Computed values

* PtZn2Ga [P6_3/mmc, no. 194]: r²SCAN bulk modulus 134 GPa
* AgNiF6 [P-1]: r²SCAN bulk modulus 40 GPa
* NaNb3O8 [P2_1/c, no. 14]: r²SCAN bulk modulus 107 GPa
* Ba6P3O [Cmc2_1, no. 36]: r²SCAN+rVV10 bulk modulus 30 GPa
* TaCr2 [Fd-3m, no. 227]: r²SCAN+rVV10 bulk modulus 265 GPa
* Y2HgO4 [C2/m, no. 12]: r²SCAN bulk modulus 122 GPa
* luzonite-type In0.75Ga0.25As [P-43m, no. 215]: r²SCAN+rVV10 bulk modulus 63 GPa
* CuAsO4 [C2/c, no. 15]: r²SCAN+U bulk modulus 34 GPa
* delafossite CuGaO2 [R-3m]: r²SCAN+rVV10 bulk modulus 179 GPa; vs measured: bulk modulus 202 GPa (delafossite, powder)
* SmBi3S6 [P21/m]: r²SCAN+rVV10 bulk modulus 55 GPa
* ScVO3 [Pnma, no. 62]: r²SCAN bulk modulus 202 GPa
* AgCd2AlSe4 [I-42m]: r²SCAN+rVV10 bulk modulus 57 GPa
* CoRuS4 [P2_1/c, no. 14]: r²SCAN bulk modulus 141 GPa
* Ag2FeGeSe4 [Pmn21]: r²SCAN bulk modulus 53 GPa
* PtTe [P42/mmc]: r²SCAN bulk modulus 95 GPa
* Li2Cd2O3 [C2/m, no. 12]: r²SCAN bulk modulus 74 GPa
* beta-NaVO3 [Pnma, no. 62]: r²SCAN bulk modulus 36 GPa
* Sc4Bi3Se [Cmmm, no. 65]: r²SCAN+rVV10 bulk modulus 70 GPa
* FeRhS4 [P21/c]: r²SCAN bulk modulus 135 GPa
* Zn3Sn2O7 [Cmc2_1, no. 36]: r²SCAN bulk modulus 184 GPa
* ThCr2Si2-type KNi2Se2 [I4/mmm]: r²SCAN bulk modulus 44 GPa
* BaSrZrNbO6 [P4mm]: r²SCAN bulk modulus 173 GPa
* PrTc4Si2 [Cmmm, no. 65]: r²SCAN bulk modulus 166 GPa
* K3V5O14 [P31m, no. 157]: r²SCAN+rVV10 bulk modulus 49 GPa
* Mn2Fe5 [P-1]: r²SCAN bulk modulus 122 GPa
* CoBe2 [Cmcm, no. 63]: r²SCAN bulk modulus 185 GPa
* ordered Sn0.5Ge0.5O2 [I-4, no. 82]: r²SCAN bulk modulus 20 GPa
* Na3CuO2 [P4_2/mnm, no. 136]: r²SCAN bulk modulus 45 GPa
* CuMg2InS4 [Pmn2_1, no. 31]: r²SCAN+rVV10 bulk modulus 67 GPa
* Ti3GeO8 [Cmmm, no. 65]: r²SCAN+rVV10 bulk modulus 245 GPa
* Ag2HgGeTe3Se [Cm, no. 8]: r²SCAN+rVV10 bulk modulus 38 GPa
* ScNb2O6 [P4_2/mnm, no. 136]: r²SCAN bulk modulus 213 GPa